1. SnGeSiN₄ [Pm], -1% (001) biaxial strain: DFT-PBE cell length a 8.123 angstrom, unit-cell parameter b 3.114 angstrom, cell parameter along the c axis 8.295 angstrom, ρ_calc 4.969 g/cc, mean NN distance 1.822 angstrom, shortest bond length from Sn to its first coordination sphere 1.991 angstrom
2. TiPtNi₂Si₄ [Pm], -0.8% (001) biaxial strain: DFT-PBE cell length a 5.384 angstrom, unit-cell parameter b 3.703 angstrom, cell parameter along the c axis 5.790 angstrom, ρ_calc 7.058 g/cc, mean NN distance 2.356 angstrom, shortest bond length from Ni to its first coordination sphere 2.278 angstrom
3. barium tungstate (BaWO₄) [I4₁/a], at p = 6 GPa: DFT-r2SCAN cell length a 5.531 angstrom, cell parameter along the c axis 12.19 angstrom, ρ_calc 6.858 g/cc, mean NN distance 1.924 angstrom, mean bond length between the Ba site and its 8 nearest neighbours 2.678 angstrom; vs lab value: BaWO4 (I41/a) at ambient pressure: a = 5.629, c = 12.728 Å (polycrystal, 97% dense, X-ray diffraction at room temperature); BaWO4 (tetragonal, I41/a) at ambient pressure: density = 6.35 g/cm³
4. Sr₂ZrSnO₆ [I4/m], under uniaxial strain of -1.6% in the [001] direction: DFT-PBEsol cell length a 5.747 angstrom, cell parameter along the c axis 8.126 angstrom, ρ_calc 5.954 g/cc, mean NN distance 2.156 angstrom, shortest bond length from Sn to its first coordination sphere 2.022 angstrom, longest Sn bond length in the first coordination shell 2.069 angstrom
5. TbGdOs₂Sn₄ [Immm]: PBE+U cell length a 4.517 angstrom, unit-cell parameter b 9.799 angstrom, cell parameter along the c axis 17.12 angstrom
6. YZr₂Ni₃Al₃ [Imm2], +1.2% (001) biaxial strain: DFT-PBE cell length a 7.216 angstrom, unit-cell parameter b 12.23 angstrom, cell parameter along the c axis 6.918 angstrom, ρ_calc 5.746 g/cc, mean NN distance 2.602 angstrom, shortest bond length from Ni to its first coordination sphere 2.469 angstrom
7. CdHgSe2 [P3m1], -1.5% biaxial strain in the (11-20) plane: DFT-PBEsol cell length a 4.301 angstrom, cell parameter along the c axis 6.956 angstrom, ρ_calc 6.907 g/cc, mean NN distance 2.633 angstrom, shortest bond length from Se to its first coordination sphere 2.626 angstrom, longest Se bond length in the first coordination shell 2.652 angstrom
8. InAlAsSb [Pmm2]: DFT-PBE cell length a 4.345 angstrom, unit-cell parameter b 4.387 angstrom, cell parameter along the c axis 6.184 angstrom, ρ_calc 4.768 g/cc, mean NN distance 2.613 angstrom, shortest bond length from Al to its first coordination sphere 2.545 angstrom